- orthorhombic TaReSi (space group Ima2, orthorhombic): r²SCAN density ρ 14.71 g/cc, energy relative to competing phases -38 meV per atom, cohesive energy Ec 7.27 eV atom⁻¹, density of states at the Fermi energy 0.27 per eV per atom
- orthorhombic PrAgGa (space group Imm2, orthorhombic): r²SCAN (remark: 4f levels left out) calculated electronic band gap 0.0 eV
- CrB-type HfAl, temperature: 300: r²SCAN (remark: without scattering by electrons; metallic, and in good metals electrons carry most of the heat; the lattice part leaves out scattering by electrons, so may be too high) r2SCAN-BTE phonon thermal conductivity at 300 K, maximised over all directions 27.36 W m⁻¹ K⁻¹, r2SCAN-BTE orientationally averaged lattice thermal conductivity at 300 K in the isotopically pure limit 19.29 W m⁻¹ K⁻¹, r2SCAN-BTE κl ∥ a at 300 K 17.53 W m⁻¹ K⁻¹, phonon thermal conductivity along b at 300 K from r²SCAN Boltzmann transport calculations 11.38 W m⁻¹ K⁻¹, κph ∥ c (300 K, BTE, r2SCAN) 27.36 W m⁻¹ K⁻¹
- In2Ga4O9 (space group C2/m): evGW0 from r²SCAN minimum vertical QP gap in eigenvalue-only self-consistent GW with fixed W (evGW0) 4.50 eV
- trirutile NiTa2O6: r²SCAN+U shear modulus μ 95 GPa, modulus of elasticity 249 GPa
- monoclinic CsNi2As2 (space group C2/m, monoclinic): r²SCAN atomic volume 23 Å³ per atom
- NiAu (space group P4/nmm), (001) surface: r²SCAN WF 4.9 eV
- tetragonal ThPt2Zn4 (space group I4/mmm, tetragonal), (321) facet: r²SCAN surface energy γ 1.1 J/m²
- monoclinic CuSn2As3 (space group Cc, monoclinic): HSE06 with spin-orbit coupling energy distance of the closest Weyl or Dirac node from EF (HSE06) 0.04 eV, ΔkW of the Weyl points nearest EF (HSE06) 0.023 Å⁻¹, smallest band gap on a k-space sphere around the Weyl or Dirac node closest to the Fermi level (HSE06) 0.004 eV, log10 of the conduction electron concentration in cm⁻³ at 300 K (HSE06) 17.7
- fluorite-type PtAl2 (space group Fm-3m, cubic): r²SCAN+rVV10 density ρ 8.09 g/cc, energy relative to competing phases -17 meV per atom, cohesive energy Ec 5.46 eV atom⁻¹, density of states at the Fermi energy 0.38 per eV per atom [experimental value: density = 7.963 g/cm³ (X-ray)]
- monoclinic SrCaAl4O8 (space group P2_1, monoclinic), (100) facet: r²SCAN ionization potential 4.3 eV
- wurtzite ZnSe (space group P6_3mc, hexagonal): HSE06 calculated Eg^dir 2.46 eV, calculated band gap including spin-orbit coupling 2.32 eV [experimental value: band gap = 2.8 eV (wurtzite), band gap = 2.8 eV (wurtzite, 300 K, direct)]
- Sc7ZrW12O48 (space group P1): r²SCAN shear modulus μ 24 GPa, modulus of elasticity 60 GPa
- A15 Nb3Si, interstitial P: r²SCAN relaxation volume of one P interstitial 18.2 Å³, net cell magnetic moment change ΔM for one added P atom 0.00 μ_B
- cubic CaSiF6 (space group Fm-3m, cubic): r²SCAN B0 70 GPa
- Ba3ZnSb2O9 (space group P63/mmc), neutral O vacancy: r²SCAN total magnetic moment change ΔM upon vacancy formation 0.00 μ_B
- wolframite-type ZnWO4: HSE06+D3 atomic volume 11 Å³ per atom [experimental value: volume = 11.03 Å³/atom (diffraction)]
- Zn2Sn2AsP3 (space group C2): a search for surface states (r²SCAN) (remark: may differ on a face or cut of like energy) calculated extension of empty surface states into the gap from the conduction band edge 0.29 eV, calculated intrusion of filled surface bands into the bulk gap 0.00 eV, calculated combined extension of occupied and unoccupied surface states into the gap 0.29 eV
- cubic AgSi15C16 (space group I-43m, cubic): r²SCAN shear modulus μ 176 GPa, modulus of elasticity 415 GPa
- monoclinic Li2ZnSiS4 (space group Pc, monoclinic): HSE06 calculated Eg^dir 4.68 eV
- hexagonal SrPdSi (space group P6_3/mmc, hexagonal), (10-13) facet: r²SCAN surface energy γ 0.9 J/m²
- Ti4MoCo (space group Cmmm): r²SCAN elongation of the Wulff shape 1.02, flatness of the equilibrium crystal habit 1.15, Wulff-averaged surface energy 2.074 J/m², ΔEf (5 nm particle) 0.136 eV atom⁻¹, particle sphericity from the Wulff construction 0.95
- orthorhombic TlIn2GaTe4 (space group I222, orthorhombic): HSE06 calculated electronic band gap 0.5 eV
- monoclinic YScO2(O2) (space group Cm, monoclinic), (001) facet: r²SCAN (remark: may be polar) surface energy γ 1.5 J/m²
- AlSiP3 (space group Pnma): HSE06 calculated Eg^dir 1.89 eV
- tetragonal Ca2SnGe2 (space group P4/mbm, tetragonal), (110) facet: r²SCAN surface energy γ 0.7 J/m²
- orthorhombic Y3Cu4Ge4 (space group Immm, orthorhombic): r²SCAN+rVV10 E_f -0.7 eV atom⁻¹
- double perovskite Ba2MgWO6: an optimally tuned hybrid with spin-orbit coupling calculated electronic band gap 4.9 eV
- tetragonal ScMgAl2 (space group P4/mmm, tetragonal): BEEF-vdW E_f -0.3 eV atom⁻¹
- trigonal Bi4As2S3 (space group P-3m1, trigonal): rev-vdW-DF2 atomic volume 27 Å³ per atom
- monoclinic ZrGe2O6 (space group C2/c, monoclinic), (100) facet: r²SCAN ionization potential 8.4 eV
- orthorhombic LaCuGe2 (space group Cmcm, orthorhombic): r²SCAN+rVV10 magnetic moment per atom 0.0 Bohr magnetons per atom